{"compound": "AlBN2", "space_group": "P3m1", "method": "DFT-PBE", "theoretical smallest valence-to-conduction band gap at the same k-point [eV]": 5.060}
{"compound": "Ru2AlSi", "space_group": "P4/mmm", "system": "1 + 1 superlattice", "method": "DFT-PBE", "mean atomic volume [Å³/atom]": 13.1}
{"compound": "WC-type MoC", "system": "at 2.5 GPa", "method": "DFT-PBEsol", "c13 [GPa]": 188.0, "c33 [GPa]": 915.2, "c44 [GPa]": 281.1, "Poisson's ratio (Hill)": 0.222, "longitudinal wave velocity of the polycrystalline aggregate [km/s]": 9.085, "polycrystalline transverse sound velocity [km/s]": 5.429, "expt.": "MoC (hexagonal) at ambient pressure: Poisson's ratio 0.204"}
{"compound": "rock-salt CaO", "space_group": "Fm-3m", "system": "+0.8% uniaxial strain along [111]", "method": "rev-vdW-DF2", "theoretical band-gap energy [eV]": 3.66, "expt.": "unstrained CaO (Fm-3m): band gap 7.0 eV"}
{"compound": "AlB2-type ScB2", "method": "DFT-PBE", "mean atomic volume [Å³/atom]": 10.0, "expt.": "volume 10.08 Å³/atom (diffraction)"}
{"compound": "ZrVWC2", "space_group": "R3m", "method": "DFT-r2SCAN", "mean atomic volume [Å³/atom]": 12.2}
{"compound": "NiRhAl2", "space_group": "P4/mmm", "method": "PBE+SOC", "density of states N(E) averaged over approximately EF ± 0.2 eV [states/eV per atom]": 0.425, "average electron speed at the Fermi level [10⁵ m/s]": 4.704}
{"compound": "zinc-blende CdS", "space_group": "F-43m", "method": "DFT (LDA)", "B0 [GPa]": 68, "expt.": "CdS (P63mc): bulk modulus 64.3 GPa"}
{"compound": "NbVSi", "space_group": "P3m1", "method": "PET-OMAD-S (machine-learned potential)", "mean atomic volume [Å³/atom]": 15.6}
{"compound": "In2BP3", "space_group": "I-4m2", "method": "PET-OMat-S (machine-learned potential)", "formation energy from the elements [eV/atom]": 0.05}
{"compound": "Ru3Al", "space_group": "Fm-3m", "system": "on the lattice of Cu3Al", "method": "DFT-PBEsol", "density of states N(E) averaged over approximately EF ± 0.2 eV [states/eV per atom]": 1.019, "average electron speed at the Fermi level [10⁵ m/s]": 2.133, "maximum site-projected spin moment [Bohr magnetons]": 0.000}
{"compound": "Pd", "space_group": "Fm-3m", "method": "DFT-PBEsol", "mean atomic volume [Å³/atom]": 14.6, "expt.": "volume 14.75 Å³/atom (diffraction)"}
{"compound": "6H-SiC", "space_group": "P63mc", "system": "-0.8% uniaxial strain along [0001]", "method": "GFN1-xTB (tight binding)", "strain-induced change in total energy [meV per atom]": 0.967, "σ (uniaxial, tension positive) [GPa]": -3.439}
{"compound": "L12 YPt3", "space_group": "Pm-3m", "system": "+1% biaxial strain in the (001) plane", "method": "DFT-r2SCAN", "mean atomic volume [Å³/atom]": 17.3, "expt.": "unstrained YPt3 (Pm-3m): volume 16.84 Å³/atom (diffraction)"}
{"compound": "wurtzite AlN", "space_group": "P63mc", "method": "DFT-HSE06", "theoretical smallest valence-to-conduction band gap at the same k-point [eV]": 5.541, "expt.": "band gap 6.0 eV (hexagonal)"}
{"compound": "L12 Cu3Pd", "method": "LAK", "remark": "doubtful: it includes the strain energy of another functional's geometry", "ΔE_mix vs. Fm-3m Pd and Fm-3m Cu [meV per atom]": -108.5}